Simulation summary

According to PBE+D3(BJ), zirconium monochloride [F-43m] has a total density of states (TDOS) at E_F of 1.603 states/eV per atom and an energy relative to the R-3m phase of 1172 meV/atom.
At the LDA (VWN) level, titanium disulfide [P-3m1] shows a total density of states (TDOS) at E_F of 0.203 states/eV per atom and an average Fermi velocity of 3.396 10⁵ m/s.
According to PBE+D3(BJ), Ti2SeTe3 [P3m1] (on the lattice of Mo2SeTe3) has a total density of states (TDOS) at E_F of 0.818 states/eV per atom, a stiffness matrix element C11 of 21.82 GPa, a stiffness matrix element C12 of 97.91 GPa, a stiffness matrix element C13 of 25.80 GPa, a stiffness matrix element C33 of 76.66 GPa and a stiffness matrix element C44 of 12.58 GPa.
At the PBE+D3(BJ) level, ReSeTe [R3m] shows a total density of states (TDOS) at E_F of 0.815 states/eV per atom and an average Fermi velocity of 3.389 10⁵ m/s.
According to r²SCAN, TaSnSe4 [P2/m] (+4.5% uniaxial strain along [001]) has a total density of states (TDOS) at E_F of 0.472 states/eV per atom.
According to MS2, WTiO4 [Cmmm] (+2.25% uniaxial strain along [001]) has a total density of states (TDOS) at E_F of 0.590 states/eV per atom.
At the DFT-LDA level, cobalt monoboride [Cmcm] (+2.4% uniaxial strain along [100]) shows a total density of states (TDOS) at E_F of 0.333 states/eV per atom, an average Fermi velocity of 3.315 10⁵ m/s, an energy relative to the unstrained structure of 3.541 meV/atom and a longitudinal stress in uniaxial tension (+) or compression (−) of 6.653 GPa.
According to DFT-LDA, moncheite (platinum ditelluride) has a total density of states (TDOS) at E_F of 0.445 states/eV per atom.
According to GGA-PBEsol, SrZrSi2 [Amm2] has a total density of states (TDOS) at E_F of 0.517 states/eV per atom and an average Fermi velocity of 3.987 10⁵ m/s.
According to GGA-PBE, molybdenum [Im-3m] has a total density of states (TDOS) at E_F of 0.601 states/eV per atom and an average Fermi velocity of 7.886 10⁵ m/s.
At the SCAN level, FeMoPBi [P3m1] shows a total density of states (TDOS) at E_F of 0.671 states/eV per atom, an average Fermi velocity of 3.051 10⁵ m/s, a spin polarisation near the Fermi level of -53.85 % and a maximum atom-resolved spin moment of 1.877 μB.
At the GGA-PBEsol level, InGaAsSb [R3m] (+1% biaxial strain in the (10-10) plane) shows a total density of states (TDOS) at E_F of 0.105 states/eV per atom, an energy relative to the unstrained structure of 1.587 meV/atom and an average in-plane normal stress (+ tensile, − compressive) of 0.877 GPa.
According to PBE+SOC, InAlAsSb [R3m] has a total density of states (TDOS) at E_F of 0.014 states/eV per atom.
According to GGA-PBEsol, Pb2TaTiO6 [Fm-3m] has a total density of states (TDOS) at E_F of 0.275 states/eV per atom.
According to r²SCAN, TiNbGeSi3 [C2] (+1% uniaxial strain along [100], other dimensions held) has a total density of states (TDOS) at E_F of 0.239 states/eV per atom.
According to revPBE, Mn2FeCo [P4/mmm] (+2% uniaxial strain along [001]) has a total density of states (TDOS) at E_F of 0.829 states/eV per atom, an average Fermi velocity of 2.490 10⁵ m/s, a spin polarisation near the Fermi level of 80.55 %, a maximum atom-resolved spin moment of 2.665 μB, an energy relative to the unstrained structure of 2.091 meV/atom and a longitudinal stress in uniaxial tension (+) or compression (−) of 2.643 GPa.
According to r²SCAN, vanadium nitride [P4/nmm] (at 4 GPa) has a total density of states (TDOS) at E_F of 0.742 states/eV per atom and an average Fermi velocity of 4.595 10⁵ m/s.
According to SCAN, AuSbS2 [C2/m] (at 4 GPa) has a total density of states (TDOS) at E_F of 0.223 states/eV per atom.
According to GGA-PBE, La2TiGaO6 [P4/mmm] (at 20 GPa) (remark: doubtful) has a total density of states (TDOS) at E_F of 0.321 states/eV per atom and a spin polarisation near the Fermi level of 52.11 %.
According to GGA-PBEsol, Ni2PAs [C2/m] (at 8 GPa) has a total density of states (TDOS) at E_F of 0.417 states/eV per atom.
According to r²SCAN, Mn2PCl [P3m1] has a total density of states (TDOS) at E_F of 0.202 states/eV per atom, an average Fermi velocity of 1.655 10⁵ m/s and a maximum atom-resolved spin moment of 4.020 μB.
According to vdW-DF, face-centered cubic palladium has a total density of states (TDOS) at E_F of 2.817 states/eV per atom, an average Fermi velocity of 2.295 10⁵ m/s, a stiffness matrix element C11 of 147.6 GPa, a stiffness matrix element C12 of 120.6 GPa and a stiffness matrix element C44 of 46.35 GPa. Measurements on it find a C11 of 226.2 GPa (280 K), a C12 of 171 GPa (fcc, single crystal) and a C44 of 70.8 GPa (fcc, single crystal).
According to SCAN, rock-salt terbium arsenide has a total density of states (TDOS) at E_F of 0.064 states/eV per atom, a spin polarisation near the Fermi level of 81.92 % and a maximum atom-resolved spin moment of 5.882 μB. Experimentally, it has an ordered moment of 7.7 μB (for Tb, at a low temperature, by neutron diffraction).
At the LAK level, Ti2CGe MAX phase [P63/mmc] (remark: doubtful) shows a total density of states (TDOS) at E_F of 0.363 states/eV per atom.
According to GGA-PBE, AgAl [Pmmn] (+2.4% biaxial strain in the (010) plane) has a total density of states (TDOS) at E_F of 0.247 states/eV per atom, an energy relative to the unstrained structure of 4.522 meV/atom and an average in-plane normal stress (+ tensile, − compressive) of 1.623 GPa.
At the vdW-DF2 level, WVO4 [Cmmm] shows a total density of states (TDOS) at E_F of 0.430 states/eV per atom, a spin polarisation near the Fermi level of 76.59 % and a maximum atom-resolved spin moment of 1.812 μB.
According to GGA-PBEsol, PtNi4Zn5 [C2/m] (-1.5% uniaxial strain along [100]) (remark: doubtful) has a total density of states (TDOS) at E_F of 0.253 states/eV per atom.
At the vdW-DF level, Pd3PtGe2Sn2 [Pm] shows a total density of states (TDOS) at E_F of 0.240 states/eV per atom.
At the GGA-PBEsol level, HfIr2 [Fd-3m] shows a total density of states (TDOS) at E_F of 0.878 states/eV per atom, a Voigt–Reuss–Hill shear modulus of 140.4 GPa, a VRH-averaged elastic modulus E of 361.1 GPa, a stiffness matrix element C11 of 428.6 GPa, a stiffness matrix element C12 of 207.2 GPa and a stiffness matrix element C44 of 164.6 GPa.
At the AM05 level, YCd4PO4 [P4/mmm] shows a total density of states (TDOS) at E_F of 0.019 states/eV per atom.
At the WC level, gamma′-Fe4C (+3% biaxial strain in the (001) plane) shows a total density of states (TDOS) at E_F of 1.145 states/eV per atom, a spin polarisation near the Fermi level of -46.87 % and a maximum atom-resolved spin moment of 2.765 μB.
According to vdW-DF-C09, Mn6IrPt [P-6m2] has a total density of states (TDOS) at E_F of 0.764 states/eV per atom.